In the lab, Ta2N (P-31m) shows a formation enthalpy of -270.7 kJ/mol (298.15 K, combustion bomb calorimetry). When Ta2N (P-31m) is calculated with r²SCAN, the E_form is -1.01 eV/atom. When ZrC (Fm-3m) is calculated with PBEsol on r²SCAN geometries, the E_form (against diamond) is -0.93 eV/atom. We ran r²SCAN+rVV10//rev-vdW-DF2 on Ta4N5 (I4/m) (remark: not checked against measurements) and found that its E_form is -1.33 eV/atom. We ran optB88-vdW//rev-vdW-DF2 on V3P (P42/n) (remark: not checked against measurements) and found that its E_form (from solid V and black phosphorus) is -0.64 eV/atom. When CuAl2 (I4/mcm) is measured, the formation enthalpy is -0.141 eV/atom (298 K). We ran PBEsol on rescaled r²SCAN geometries on CuAl2 (I4/mcm) and found that its E_form is -0.17 eV/atom. We ran rev-vdW-DF2 on Pt2B (P63/mmc) (remark: not checked against measurements) and found that its E_form is -0.17 eV/atom. When Nb4N3 (I4/mmm) is calculated with RPBE on r²SCAN geometries, the E_form is -0.84 eV/atom. In experiments on TaN (hexagonal), the formation enthalpy is -251 kJ/mol (298 K). We ran r²SCAN on TaN (P-6m2) and found that its E_form is -1.33 eV/atom. Measurements on Ta2C (cph metal sublattice) find a formation enthalpy of -210 kJ/mol, or -0.72 eV/atom (298 K). We ran r²SCAN on Ta2C (P-3m1) and found that its E_form is -0.72 eV/atom. When ZrP2 (Pnma) is calculated with optB88-vdW//rev-vdW-DF2 (remark: not checked against measurements), the E_form (from solid Zr and black phosphorus) is -1.02 eV/atom. We ran RPBE//rev-vdW-DF2 on WO2Cl2 (Pmc2_1) (remark: not checked against measurements; has imaginary modes) and found that its E_form (from solid W and O₂ gas and Cl₂ gas) is -1.54 eV/atom. We ran optB88-vdW//rev-vdW-DF2 on TiAl2 (I41/amd) and found that its E_form is -0.44 eV/atom. As measured, Mo2C (Pbcn) has a formation enthalpy of -52.3 kJ/mol (orthorhombic, 298 K). When Mo2C (Pbcn) is calculated with r²SCAN+rVV10//rev-vdW-DF2 (remark: not checked against measurements), the E_form is -0.15 eV/atom. Measurements on V3B2 (P4/mbm) find a formation enthalpy of -303.76 kJ/mol (298 K). We ran r²SCAN+rVV10//rev-vdW-DF2 on V3B2 (P4/mbm) (remark: not checked against measurements) and found that its E_form is -0.81 eV/atom. We ran r²SCAN+rVV10//rev-vdW-DF2 on Nb3B4 (Immm) (remark: not checked against measurements) and found that its E_form is -0.85 eV/atom. When Hf2Zn (I4/mmm) is calculated with r²SCAN+rVV10//rev-vdW-DF2 (remark: not checked against measurements), the E_form is -0.21 eV/atom. We ran r²SCAN+rVV10//rev-vdW-DF2 on PtBr3 (R-3) (remark: not checked against measurements) and found that its E_form (from solid Pt and Br₂ gas) is -0.56 eV/atom. We ran RPBE//rev-vdW-DF2 on Ir3Si4 (Pnma) and found that its E_form is -0.64 eV/atom. We ran rev-vdW-DF2 on CuP10 (P-1) (remark: not checked against measurements) and found that its E_form (from solid Cu and black phosphorus) is -0.05 eV/atom. Experimentally, HfN (Fm-3m) has a formation enthalpy of -373.6 kJ/mol (298.15 K). We ran r²SCAN on HfN (Fm-3m) and found that its E_form is -1.88 eV/atom. In the lab, TiO (cubic, Fm-3m) shows a formation enthalpy of -519 kJ/mol (298 K). We ran RPBE//rev-vdW-DF2 on ε-TiO (remark: not checked against measurements) and found that its E_form is -2.35 eV/atom. Measurements on Ti7O13 (P-1) find a formation enthalpy of -6178 kJ/mol, or -3.2016 eV/atom (298 K). We ran rev-vdW-DF2 on Ti7O13 (P-1) (remark: not checked against measurements; has imaginary modes; open d shells are described poorly without a U) and found that its E_form is -3.18 eV/atom. In experiments on CoCl2 (R-3m), the formation enthalpy is -76.9 kcal/mol (298 K). When CdCl2-type CoCl2 is calculated with RPBE//rev-vdW-DF2 (remark: not checked against measurements; open d shells are described poorly without a U), the E_form is -0.55 eV/atom. Measurements on WC (P-6m2) find a formation enthalpy of -38.1 kJ/mol (hexagonal, 298 K, error above 10%). When WC (P-6m2) is calculated with PBEsol on rescaled r²SCAN geometries, the E_form is -0.23 eV/atom.